First-principles data

ordered Na$_{0.8}$Li$_{0.2}$H in I4/mmm
functional: DFT (PBEsol)
B$_{0}$: 26 GPa

Ba2BiTaO6 in R-3, -1% biaxial strain in the (0001) plane
functional: revTPSS
theoretical band-gap energy: 2.51 eV
experiment: Ba2BiTaO6 (R-3): band gap 3.2 eV (film, 40 nm, optical absorption)

Cr$_{2}$Tl in I4/mmm, [001] axis strained uniaxially by +0.5%
functional: DFT (PBE)
density of states within about 0.2 eV of the Fermi energy: 0.972 states/eV per atom
mean magnitude of the group velocity on the Fermi surface: 2.901 10⁵ m/s
E$_{strain}$: 0.037 meV atom⁻¹
σ$_{uniaxial}$ (tensile > 0): 0.269 GPa

Ga$_{2}$SbF in P$\bar{6}$m2
functional: PET-MAD-S 1.6 (machine-learned potential)
remark: doubtful: it includes the strain energy of another functional's geometry
ΔH$_{f}$: -0.60 eV per atom

GaScAl2O6 in R3, +0.8% biaxial strain in the (11-20) plane
functional: DFT (PBE)
theoretical band-gap energy: 4.32 eV

Nb$_{3}$W$_{2}$Mo in P3m1, [11$\bar{2}$0] axis strained uniaxially by +1.6%
functional: DFT (PBE)
cell volume per atom: 17.0 Å³ per atom

ordered Mg$_{0.5}$Zn$_{0.5}$O in P3m1
functional: DFT (r2SCAN)
ΔE relative to P4mm: 3.00 meV atom⁻¹

ordered GaTe$_{0.5}$Se$_{0.5}$ in P6$_{3}$mc
functional: DFT (LDA)
theoretical minimum direct band gap: 0.302 eV
experiment: GaTe0.5Se0.5 (alloy, monoclinic, C2/m): band gap 1.8 eV (nanostructure, photoluminescence)

IrPtO$_{4}$ in Cmmm
functional: DFT (PBEsol)
unit-cell parameter a: 6.350 angstrom
b-axis length: 6.386 angstrom
length of lattice vector c: 3.185 angstrom
ρ: 11.60 g/cc
mean NN distance: 1.967 angstrom

HgGaO$_{2}$ in P4mm
functional: PBE+D3(BJ)
cell volume per atom: 14.8 Å³ per atom

KAg$_{3}$O$_{2}$ in P$\bar{3}$m1
functional: DFT (PBE)
ΔH$_{f}$: -0.35 eV per atom

NbMoS$_{3}$Se in P3m1, 4.5 GPa
functional: PBE+D3(BJ)
volumetric strain: -6.490 %

AgBiPI in R3m
functional: MACE-MPA-0+D3(BJ) (machine-learned potential)
frequency of the lowest Γ-point optical mode (negative values denote imaginary frequencies): 40.03 cm⁻¹

zinc diselenite in Pbcn
functional: DFT (r2SCAN)
ΔH$_{f}$: -1.02 eV per atom
experiment: formation enthalpy -888.3 kJ/mol, or -1.151 eV/atom (single crystal, 298.15 K, solution calorimetry)

ScTlS$_{2}$ in P6$_{3}$/mmc, -1.2% equibiaxial strain in (10$\bar{1}$0)
functional: DFT (PBE)
cell volume per atom: 23.2 Å³ per atom

tin ditelluride in P$\bar{3}$m1
functional: DFT (LDA)
density of states within about 0.2 eV of the Fermi energy: 0.529 states/eV per atom
mean magnitude of the group velocity on the Fermi surface: 9.513 10⁵ m/s